Simulation summary

orthorhombic Pt6GeSi2 (Fmmm) was studied in r2SCAN, where its density of states within about 0.4 eV of the Fermi level equals 0.263 states/eV per atom. Within SevenNet-l3i5+D3(BJ) (machine-learned potential), orthorhombic CH3GeNO (Pnma) is found to have a formation energy of -0.18 eV per atom. tetragonal La2FeIn (P4/mmm) was studied in PBEsol, where its reflectance at 589 nm equals 60.50 %, its refractive index at 589 nm equals 2.961, its extinction coefficient at 589 nm equals 3.781, its refractive index at 193 nm equals 0.774 and its extinction coefficient at 193 nm equals 2.244. tetragonal CrIr4Rh2Pd (P-4m2) was studied in r2SCAN-L, where its net magnetic moment equals 0.08 μB per atom. tetragonal PdCoIn4 (P4/mmm) was studied in MS-PBEl, where its volume equals 20.6 Å³ per atom. tetragonal BaMgNi5P2 (P4/mmm) (+0.5% uniaxial strain along [110]) was studied in r2SCAN, where its mean transverse strain equals -0.229 %. Within r2SCAN, hcp Cd (at 3 GPa) is found to have a lowest optical phonon at the zone centre (negative if imaginary) of 46.96 cm⁻¹. tetragonal Ga3PAs2 (I-4m2) was studied in r2SCAN, where its volume equals 21.9 Å³ per atom. trigonal Hf2Zr3N4 (P-3m1) (at 6 GPa) was studied in rSCAN (remark: doubtful), where its density of states within about 0.2 eV of the Fermi level equals 0.380 states/eV per atom. Within LDA, cubic Rb2NaNF6 (Fm-3m) is found to have a hole mass (harmonic mean over directions) of 6.189 m_e. In experiments on unstrained Cu2HgGeS4 (I-42m), the volume is 19.84 Å³/atom (diffraction). Within PET-MAD-S 1.6 (machine-learned potential), stannite-type Cu2HgGeS4 (-2% uniaxial strain along [100]) is found to have a volume of 19.8 Å³ per atom. tetragonal Sr2Pd3ZnGe4 (P-4m2) (+0.5% uniaxial strain along [001]) was studied in HSE06, where its density of states within about 0.2 eV of the Fermi level equals 0.366 states/eV per atom, its energy relative to the unstrained cell equals 0.176 meV/atom and its uniaxial stress, positive in tension equals 0.338 GPa. trigonal SrAg2SeTe (P3m1) was studied in LDA, where its formation energy equals -0.77 eV per atom. triclinic CuV2O6 (P-1) (-1% uniaxial strain along [001]) was studied in HSE06, where its longest distance from O to its first shell of neighbours equals 1.967 Å. hexagonal ZnAuSb (P63mc) (+1.5% biaxial strain in the (0001) plane) was studied in PBEsol (remark: doubtful), where its energy relative to the unstrained cell equals 0.904 meV/atom. Within LDA, Nb4Mn4Ni4Al3Ga (P-43m) is found to have a formation energy of -0.26 eV per atom. Within HSE06+D3, InGaSSe (R3m) is found to have a lattice constant a of 3.800 Å, a lattice constant c of 49.59 Å, a density of 4.748 g/cm³, a mean distance to the nearest neighbour of 2.489 Å, a shortest distance from Ga to its first shell of neighbours of 2.398 Å and a longest distance from Ga to its first shell of neighbours of 2.630 Å. Within MACE-MPA-0 (machine-learned potential), tetragonal FeCu2Zn (P4/mmm) is found to have a shear modulus (Hill average) of 38.91 GPa, a Young's modulus (Hill average) of 105.0 GPa, a highest zone-centre vibration of the computed cell of 215.7 cm⁻¹, a Poisson's ratio (Hill average) of 0.350, a longitudinal speed of sound in a polycrystal of 4.521 km/s and a transverse speed of sound in a polycrystal of 2.172 km/s. Within LDA, Sn3As4 (P-43m) (at 3 GPa) is found to have a lowest optical phonon at the zone centre (negative if imaginary) of 57.22 cm⁻¹. tetragonal Si5C3 (P-4m2) (on the lattice of Ge5C3) was studied in PBEsol, where its density of states within about 0.2 eV of the Fermi level equals 0.254 states/eV per atom. Within PBE0, monoclinic BeZnHg3Te5 (Pm) (-3% biaxial strain in the (001) plane, other dimensions held) is found to have a computed band gap of 1.51 eV. cubic TiTaFeCo (F-43m) (-1% biaxial strain in the (001) plane) was studied in r2SCAN, where its mean in-plane stress, positive in tension equals -3.313 GPa. Within PBEsol, Ti6AlSn (Pmm2) is found to have a density of states within about 0.2 eV of the Fermi level of 0.958 states/eV per atom. Within r2SCAN, tetragonal V2WGe2 (P4/mbm) is found to have a computed band gap of 0.00 eV.